DFT results

HfSiC2 (P3m1), (0001) in-plane biaxial strain of +1.6%, no out-of-plane cell relaxation by HSE06@PBE -> computed minimum direct band gap 2.322 eV
hexagonal zinc telluride (P6_3mc) by HSEsol -> computed minimum direct band gap 2.165 eV [measured: ZnTe (P63mc): band gap 2.3 eV (nanostructure, micro-photoluminescence of single nanowires at room temperature)]
InPdAu2 (P3m1) by DFT (LDA) -> near-Fermi-level density of states (DOS, window half-width ≈ 0.2 eV) 0.352 states/eV per atom
Au3Cd (Pm-3m) by DFT-PBEsol -> ρ_calc 16.70 g/cm^3, average distance from each atom to its closest neighbor 2.913 Å, lattice parameter a 4.120 Å, ⟨d⟩ from the Cd site to its 12 NNs 2.913 Å
B2 YMg (Pm-3m) by PET-OMAD-S (machine-learned potential) (remark: without LO-TO splitting) -> highest Γ-point phonon frequency 224 cm⁻¹
PtAl (Pm-3m), fixed ScPt cell by revPBE -> near-Fermi-level density of states (DOS, window half-width ≈ 0.2 eV) 0.412 states/eV per atom
RuCuAl2 (P4/mmm) by DFT-PBEsol (remark: doubtful) -> electron-phonon coupling strength λ 0.321
rhombohedral antimony (R-3m), under 0.5 GPa by DFT (LDA) -> computed E_gap 0.00 eV [measured: Sb (amorphous) at ambient pressure: band gap 0.1 eV]